Simulation summary

formula, space group, case, method, remark, result, observed
Hg2GeTe4, I-4, -1% biaxial strain in the (100) plane, GAM, -, theoretical minimum direct energy gap 0.145 eV, "unstrained Hg2GeTe4 (I-4): band gap 0.4 eV (polycrystal, Goldsmid-Sharp estimate from the measured Seebeck maximum)"
rhombohedral Cd1 Pb3 S5 Sn1, R3m, -, r²SCAN, -, theoretical minimum direct energy gap 0.617 eV, -
C4H3Cl2NS, P21/c, at 1.5 GPa, RS-DDH, -, theoretical minimum direct energy gap 5.367 eV, -
monoclinic As5 S3 Sb1 Se6, Cm, -1.5% uniaxial strain along [100], HSEsol, -, theoretical minimum direct energy gap 0.802 eV, -
trigonal Cu2 O4 Sc1 Y1, P-3m1, -1.2% biaxial strain in the (0001) plane, HSE, -, theoretical minimum direct energy gap 3.996 eV, -
BaScAgSe3, P21/m, +0.8% biaxial strain in the (001) plane, SCAN0, -, theoretical minimum direct energy gap 2.548 eV, -
monoclinic Cd8 S3 Se1 Te4, Pm, at 1 GPa, HSE, -, theoretical minimum direct energy gap 0.890 eV, -
C6Al2Cl10N2S4, P-1, "+2% uniaxial strain along [001], other dimensions held", HSE06+D3, -, theoretical minimum direct energy gap 1.525 eV, -
triclinic C22H18Cl2N2Pd, P-1, at 4 GPa, HSE06+D3(BJ), -, theoretical minimum direct energy gap 3.618 eV, -
monoclinic In1 Se1, C2/m, -1.5% biaxial strain in the (100) plane, r2SCANh, "doubtful: the k-points may have missed a band edge, or a crossing of bands", theoretical minimum direct energy gap 2.273 eV, unstrained In1 Se1 (layered): smallest direct gap 1.42 eV (optical)
Ge2N2O, Cmc21, -1.5% uniaxial strain along [100], HSE, -, "theoretical minimum direct energy gap 4.729 eV; energy relative to the unstrained structure 1.876 meV/atom; σ (uniaxial, tension positive) -2.699 GPa", -
tetragonal O8 Si1 W1 Y2, I-4, -, HSE, -, theoretical minimum direct energy gap 4.595 eV, -
33R-SiC, R3m, -, GGA-PBEsol, -, theoretical minimum direct energy gap 2.997 eV, "SiC (cubic, F-43m): smallest direct gap 6.0 eV (300 K)"
rhombohedral S6 Sn1 Ti1 Zr1, R3, -, HSE12s, -, theoretical minimum direct energy gap 1.889 eV, -
tetragonal Al2 Ge1 Se1, I-42d, "-2.4% biaxial strain in the (001) plane, other dimensions held", DFT-LDA, -, theoretical minimum direct energy gap 1.282 eV, -
C32H34N2O2S2, P-1, -, MS0, -, theoretical minimum direct energy gap 1.154 eV, -
titanite-type CaGe2O5, C2/c, +1.2% biaxial strain in the (100) plane, rMS-RPBEl, -, theoretical minimum direct energy gap 2.878 eV, -
Pb5SO8, P21/c, -1% biaxial strain in the (001) plane, GGA-PBEsol, -, theoretical minimum direct energy gap 2.354 eV, -
orthorhombic Br1 Cl2 Li2 Rb1, Immm, -1.6% uniaxial strain along [010], HSE, -, theoretical minimum direct energy gap 6.173 eV, -
monoclinic Cu2 Se3 Si1, P2_1/c, -, M11, -, theoretical minimum direct energy gap 6.688 eV, -
CuHg2AlSe4, Cm, -, HSE, -, theoretical minimum direct energy gap 0.629 eV, -
Ba2ZnMoO6, Fm-3m, -, DD-RSH-CAM, -, theoretical minimum direct energy gap 4.622 eV, -
tetragonal Al1 Rb1 S2, P4_2/m, -, r2SCAN0, -, theoretical minimum direct energy gap 5.298 eV; median optical transition energy 9.378 eV, -
tetragonal Cu6 Ta1 Te8 V1, P-4m2, -, HSE, -, theoretical minimum direct energy gap 1.556 eV, -